crystal & space group & system & theory & V/N [Å^3/atom] & experiment \\
\hline
ScV2N & Cmmm & - & PET-MAD-S 1.6 (machine-learned potential) & 13.1 & - \\
AgNaRb2Se4Ti & C222 & at 4 GPa & LDA & 25.4 & - \\
BC2Ta6Zr3 & C2/m & - & PET-MAD-S 1.6 (machine-learned potential) & 16.6 & - \\
NbWRu6Si4 & I4/mmm & at 4 GPa & r²SCAN & 13.1 & - \\
Al3N4Sc & P3m1 & - & r2SCAN+rVV10 & 11.3 & - \\
Cu4IrRh & P4/mmm & - & r²SCAN & 12.4 & - \\
Ni5Li & P4/mmm & - & HSE06 & 11.2 & - \\
GeO4Ti & I-4m2 & - & PBEsol+U & 11.1 & - \\
O3SrTi & R-3c & - & r²SCAN & 11.9 & O3SrTi (Pm-3m): volume 11.85 Å³/atom (diffraction) \\
Be5Pt & F-43m & - & MS2 & 8.8 & - \\
vacancy-ordered double perovskite Br6Cs2Zr & - & - & r²SCAN & 36.9 & - \\
PbSe4Sr3 & P4/mmm & +1% biaxial strain in the (001) plane & PBEsol & 30.0 & - \\